cubic HfNb (Fd-3m) | DFT (LDA) | volume: 19 Å^3/atom
Cd2STe (P3m1) | SCAN | volume: 30 Å^3/atom
rhombohedral Sr2Rh3Mg (R-3m) | DFT-HSE06 | volume: 20 Å^3/atom
Rh3Ga2Al (P4/mmm) | DFT-HSE06 | volume: 13 Å^3/atom
Ag2ZnGeSe4 (I-42m) | PET-OMat-S (machine-learned potential) | volume: 26 Å^3/atom
tetragonal LaPtGe2Si (I4mm) | optB88-vdW | volume: 20 Å^3/atom
SrAl4S7 (C2/c) | DFT-PBEsol | volume: 24 Å^3/atom
orthorhombic CaLaNi2Si4 (Amm2) | DFT-HSE06 | volume: 17 Å^3/atom
Sn7C (Pmm2) | DFT (LDA) | volume: 28 Å^3/atom
tetragonal CoPdNi2 (P4/mmm) | DFT-PBEsol | volume: 12 Å^3/atom
rhombohedral SrNiAuCd (R3m) | HISS | volume: 24 Å^3/atom
monoclinic LiAgP2 (C2/m) | r²SCAN-L | volume: 19 Å^3/atom
BaSrTe2O8 (R-3) | MS-PBEl | volume: 18 Å^3/atom
tetragonal Sr2AgAu4Sb3 (P-4m2) | vdW-DF-cx | volume: 24 Å^3/atom
PdAlSn (F-43m) | DFT-HSE06 | volume: 19 Å^3/atom
rhombohedral V2ZnN (R-3m) | vdW-DF-C09 | volume: 11 Å^3/atom
L12 ZrIr3 | MACE-MPA-0 (machine-learned potential) | volume: 16 Å^3/atom; vs observed: volume = 15.33 Å³/atom (diffraction)
cubic ScCu4Zn (F-43m) | r²SCAN+rVV10 | volume: 13 Å^3/atom
orthorhombic Mo3Cr (Immm), +1% biaxial strain in the (001) plane | DFT-r2SCAN | volume: 15 Å^3/atom
orthorhombic CaScPO (Pmma) | r²SCANh | volume: 20 Å^3/atom
monoclinic HfZr2B2 (C2/m) | HSE12s | volume: 17 Å^3/atom
SrTe (R3m) | rSCAN | volume: 38 Å^3/atom
orthorhombic Au2NiAg3In2 (C222) | DFT-r2SCAN | volume: 17 Å^3/atom
orthorhombic HfTi2Os3Al6 (Imm2) | MACE-MPA-0 (machine-learned potential) (remark: doubtful: it relaxed to a cell whose proportions differ from the given one's by over 8%) | volume: 15 Å^3/atom